Q: What does CHGNet 0.3.0 (machine-learned potential) give for Cu₂NiSn [P4/mmm] (-3% uniaxial strain along [110])?
A: The energy relative to the unstrained cell is 5.583 meV/atom and the uniaxial stress, positive in tension is -4.749 GPa.

Q: What does PBEsol give for orthorhombic WO₃ [Pbcn] (at 4 GPa)?
A: The volume is 13 Å³/atom.
As measured, WO3 (P21/c) at ambient pressure has a volume of 13.24 Å³/atom (diffraction).

Q: What does LDA give for Co₆NiTa₂V₂ [P3m1] (remark: doubtful: it includes the strain energy of another functional's geometry)?
A: The formation energy is -0.2 eV/atom.

Task: estimate the optB86b-vdW result for Zr₃Ga₃Al₂ [Pmmm] (+0.75% biaxial strain in the (100) plane).
Answer: theoretical band gap 0.0 eV

Q: What does SG4 give for Zr₅Si₄ [R-3m] (+0.75% biaxial strain in the (0001) plane)?
A: The volume is 20 Å³/atom.

Task: estimate the vdW-DF-cx result for Re₄Fe₂PtNi₃ [P4mm].
Answer: magnetic moment 0.4 μB/atom

Q: What does HSE12s give for Cs₂PdF₃Br [Amm2]?
A: The theoretical band gap is 3.8 eV.

Task: estimate the PBEsol+SOC result for SmRh₃B [Pm-3m].
Answer: density of states within about 0.2 eV of the Fermi level 2.388 states/eV per atom, largest spin moment on one atom 5.117 μB and largest orbital moment on one atom, in size 2.162 μB